At the HISS level, the (110) surface plane of Y5ScCu4 [P4/mmm] (7.3 Å film) shows a calculated energy gap of 0.00 eV.
At the HSE06 level, As-site Sb (site 3 of 3) in Y2CoNi3As4 [C222] (1 in 12) shows a DOS near E_F (about ±0.4 eV) of 0.247 states/eV per atom, a spin polarization around the Fermi energy of 8.72 %, a total spin magnetic moment of the cell of 4.357 μ_B and a maximum site-projected spin moment of 1.793 μ_B.
According to HSE06, Zr2Ti2Nb2Ni9 [P1] has a calculated energy gap of 0.00 eV.
According to r2SCAN, Mg4ZnSSe4 [P1] has a median energy of optical excitations of 6.743 eV.
According to optB86b-vdW, Hg-site Au in Ag2HgGeS2Se2 [C2] (1 in 4) has a calculated E_gap (HOMO-LUMO) of 0.000 eV.
At the HSE06 level, the (010) surface plane of Cs2Tl3Cl5 [C2/m] (9.1 Å film) shows a calculated smallest direct gap of 4.546 eV.
At the HSE06 level, In-site Pb (site 2 of 3) in tetragonal In2S3 (1 in 16) shows a calculated largest spacing between adjacent energy levels near the Fermi level of 0.576 eV and a calculated E_gap (HOMO-LUMO) of 0.000 eV. In the lab, undoped In2S3 (β, I41/amd) shows a band gap of 2.1 eV (indirect).
According to r²SCAN+SOC, the (10-10) surface plane of FeCoSi [P-62m] (5.1 Å film) has a DOS near E_F (about ±0.2 eV) of 0.772 states/eV per atom, a maximum site-projected spin moment of 2.783 μ_B and a maximum absolute local orbital moment of 0.049 μ_B.
At the HSE06 level, Au-site Be in A15 Ta3Au [Pm-3n] (1 in 8) shows a substitutional energy of -0.10 eV.
At the r2SCAN level, Ti-site Nb in SrTiSn3 [P63/mmc] (1 in 6) shows a DOS near E_F (about ±0.4 eV) of 0.505 states/eV per atom.
At the r²SCAN+D3(BJ) level, the neutral O vacancy (4-fold site) in CdZnGeO4 [Cmcm] (28-atom cell) shows a calculated largest spacing between adjacent energy levels near the Fermi level of 1.701 eV and a calculated E_gap (HOMO-LUMO) of 1.701 eV.
At the r2SCAN level, Ti2NiAl [I4/mmm] shows an E_form of -0.44 eV/atom.
At the N12 level, the neutral F vacancy in RbLiSnF6 [P312] (27-atom cell, from the pure elements) (remark: doubtful: it includes the strain energy of another functional's geometry) shows a formation enthalpy of 4.76 eV.
At the HSE06 level, Np2Pd2In [P4/mbm] (remark: not the ground state) shows a magnetic moment of 1.63 μB per atom.
At the r2SCAN level, a neutral S-on-Se antisite (site 1 of 3) in TaSn2S3Se3 [P3m1] (36-atom cell) shows a DOS near E_F (about ±0.4 eV) of 0.232 states/eV per atom.
According to SevenNet-0 (machine-learned potential), Rb3CrH6 [Fm-3m] has a lowest zone-center optical phonon frequency (negative if imaginary) of -110.0 cm⁻¹.
At the HSE06+D3 level, a two-dimensional crystal of Hf4SnSe9Te [Cm] (1 layer) shows a mean nearest-neighbor separation of 2.667 Å, a height difference Δz between the highest and lowest atoms of 3.591 Å, a unit-cell edge length a of 3.779 Å and a lattice parameter b of 32.81 Å.
According to r2SCAN, HfZr3CN3 [Pm-3m] has a unit-cell edge length a of 4.602 Å.
According to HSE06, the (001) surface plane of ScNb2O6 [P21/c] (11.3 Å film) has an electron affinity (EA) of 3.79 eV.
At the HSE06 level, the (110) surface of GdRhSi [Pnma] (3.7 Å film) shows a calculated energy gap of 0.00 eV.
According to PBEsol, the (100) surface plane of In3BiTe4 [I4/mmm] (6.2 Å film) (remark: doubtful) has a DOS near E_F (about ±0.2 eV) of 0.381 states/eV per atom.
According to SevenNet-l3i5+D3(BJ) (machine-learned potential), α-cristobalite BeF2 [P41212] has a volume per atom of 11.4 Å³ per atom. Experiment gives BeF2 (P6222) a volume of 12.43 Å³/atom (diffraction).
According to r2SCAN, Sc2ZrNiCu2Ga3 [Amm2] has a calculated energy gap of 0.00 eV.
At the HSE06 level, a neutral C vacancy in LaY2AlC [P4/mmm] (40-atom cell) shows a DOS near E_F (about ±0.4 eV) of 0.303 states/eV per atom.
At the HSE06 level, the (010) surface plane of Y2CuAl3 [Cm] (8.9 Å film) (remark: doubtful) shows a DOS near E_F (about ±0.2 eV) of 0.437 states/eV per atom.
According to r2SCAN, a neutral Nb-on-Ta antisite in Ta2NbSb [P42/mmc] (32-atom cell, from the pure elements) has a formation enthalpy of -0.28 eV.
According to HSE06, CdIn2S2Se2 [C2] has a calculated largest spacing between adjacent energy levels near the Fermi level of 2.123 eV and a calculated E_gap (HOMO-LUMO) of 2.123 eV. When CdIn2S2Se2 (phase not stated) is measured, the band gap is 1.95 eV (298 K).
According to PBEsol, ScTa5Nb10C8 [Pm] (close pair) (remark: doubtful) has an E_int of the pair (< 0 for attraction) of 0.064 eV.
According to r2SCAN, S-site I in V5S4 [I4/m] (1 in 12) has a DOS near E_F (about ±0.4 eV) of 0.648 states/eV per atom.
According to PBEsol, the (100) surface plane of MoFePtNi [I-4m2] (3.6 Å film) has a DOS near E_F (about ±0.2 eV) of 1.238 states/eV per atom, a spin polarization around the Fermi energy of -14.67 % and a maximum site-projected spin moment of 2.467 μ_B.
According to MACE-MPA-0+D3(BJ) (machine-learned potential), LiHg11Se6Te6 [P1] (far pair) has an E_int of the pair (< 0 for attraction) of 0.486 eV.
According to LDA, Ag5BiTe6 [C2/m] has a DOS near E_F (about ±0.4 eV) of 0.507 states/eV per atom.